Calculated properties

According to r2SCAN (on a learned potential's structures, which DFT didn't relax again where its forces were small, with any size correction from that potential's own relaxations), B-type gadolinium(III) oxide (remark: here with no correction for the supercell's size) has a 3D O vacancy migration barrier of 0.85 eV.
At the r²SCAN level, B1 Co2 Fe1(110) surface [Pnma] (remark: on (110), next to Co and Fe) shows an adsorption energy ΔE_ads of H2O dissociated into neighboring fragments, calculated with r2SCAN of -1.54 eV.
According to r²SCAN, B5 Ca3 La3 O15 [P6_3mc] has a crystallographic density Dx of 4.50 g/cm^3, a signed distance to the hull of all other phases (positive above) of -11 meV atom⁻¹ and a cohesive energy of 6.79 eV atom⁻¹.
According to r2SCAN+rVV10, Bi2 In1 S4 [Pbam] has a crystallographic density Dx of 6.50 g/cm^3, a signed distance to the hull of all other phases (positive above) of 115 meV atom⁻¹, a cohesive energy of 3.28 eV atom⁻¹ and a total density of states (TDOS) at EF of 0.42 per eV per atom.
According to r²SCAN, LiIrGa [P63/mmc] has a magnetic moment per atom of 0.0 μB/atom.
At the r²SCAN level, MnP-type rhodium germanide(011) surface shows a H2 adsorption energy ΔE_ads in the molecular state from r2SCAN of -0.14 eV.
At the r2SCAN+rVV10 level, Al1 B1 Cu2 S4(102) surface [I-4] shows a surface energy per unit area of 0.8 J/m^2.
At the r²SCAN level, Ga1 Ir1 La2 [P2_1/m] shows a K0 of 60 GPa.
At the a learned potential, harmonic, on a structure that the potential relaxed and DFT didn't level, Li8BiMg48Sc7O64 [I4/mmm] shows a lowest Γ-point optical phonon frequency from a machine-learned potential (negative if imaginary) of 107 cm-1, a highest Γ-point phonon frequency without LO-TO splitting (machine-learning potential) of 768 cm-1, a MLIP minimum phonon frequency ω_min (negative if imaginary, otherwise 0) of 0 cm-1, a MLIP maximum phonon frequency of 787 cm-1, a first moment of the normalised phonon DOS from a machine-learned potential of 394 cm-1 and an upper edge divided by lower edge of the lowest-frequency gap in the phonon spectrum computed with a machine-learning force field (1 without a gap) of 1.01.
According to r²SCAN, Ga3 Ir2 La1 [Cmcm] has a magnetic moment per atom of 0.0 μB/atom.
At the r²SCAN level, Al1 N3 Ti2 V2(10-10) surface [P6_3/mmc] shows a work function φ of 3.5 eV.
According to an estimate of Ce³⁺'s light (PBEsol ΔSCF and a learned potential's force constants, scaled to measurement), Sr3Al2O6 [I4/mmm] has an estimated Ce³⁺ 5d–4f photoluminescence (PL) energy of 1.64 eV.